DFT results

Q: What does SevenNet-l3i5 (machine-learned potential) give for NaYIn2I6 (space group R3) (remark: without LO-TO splitting)?
A: The top zone-centre optical mode is 134 1/cm.

Task: estimate the r2SCAN meta-GGA result for NbCo4Ti5 (space group P4/mmm) (external pressure of 3 GPa).
Answer: dilatation ΔV/V -1.823 %

Q: What does r2SCAN meta-GGA give for Ru (space group Fm-3m) (under biaxial strain of +0.5% in the (111) plane)?
A: The mean atomic volume is 13.7 Å³ per atom.
Experimentally, unstrained Ru (P63/mmc) has a volume of 13.55 Å³/atom (diffraction).

Task: estimate the HSE06 hybrid DFT result for In4BiTe3 (space group I4/mmm).
Answer: N(E) within ~0.2 eV of E_F 0.331 states/eV per atom